First-principles data

Crystal; Space group; Case; Functional; Result; experiment
α-quartz SiO2; P3121; (0001) surface, 5.5 Å film; DFT-PBE; electron affinity 4.92 eV; SiO2 (amorphous): electron affinity = 0.9 eV (300 K, approximate)
cobalt disilicide; -; (111)-oriented film, ~9 Å thick, outermost Si replaced by Fe; optB88-vdW; net moment 0.68 μB per atom; -
stranskiite (As2CuO8Zn2); -; (001) surface, 12.6 Å slab; PBE+D3(BJ); largest spin moment on one atom 0.699 μB; -
GeBi2Te4; R3m; -; rVV10; "lattice constant a 4.422 Å; lattice constant c 42.28 Å"; -
cotunnite HfO2; Pnma; -; DFT-PBE; computed band gap 3.41 eV; HfO2 (phase not stated): band gap = 5.68 eV
Cd2S2SeZn; I-4m2, No. 119; (100) surface, 6.1 Å slab; rev-vdW-DF2; computed smallest direct gap 1.519 eV; -
WC-type molybdenum mononitride; P-6m2, No. 187; -; DFT-PBE; density of states within about 0.4 eV of the Fermi level 0.566 states/eV per atom; -
marcasite-type ruthenium diarsenide; Pnnm, No. 58; -; DFT-PBEsol; "lattice constant a 5.433 Å; lattice constant b 6.171 Å; lattice constant c 2.966 Å"; a = 5.41, b = 6.17 Å (on the paper's own axes)
FeMnNiPt5; Immm, No. 71; -; PET-OMat-S (machine-learned potential); "shear modulus (Hill average) 90.05 GPa; Young's modulus (Hill average) 229.7 GPa; highest zone-centre vibration of the computed cell 224.4 cm⁻¹; energy of mixing from MnFeNi6 and MnFePt6 in the Fm-3m structure -14.96 meV/atom; Poisson's ratio (Hill average) 0.275; longitudinal speed of sound in a polycrystal 4.203 km/s"; -
w-BN; P63mc; (10-10) surface, 6.6 Å film; DFT-PBEsol; electron affinity 1.36 eV; BN (cubic, F-43m): electron affinity = -0.3 eV
As2In3P; Cmc21, No. 36; -; DFT-PBEsol; bulk modulus 58 GPa; -
chalcopyrite-type zinc germanium phosphide; -; -; DFT-PBE; volume 20.5 Å³ per atom; volume = 20.05 Å³/atom (diffraction)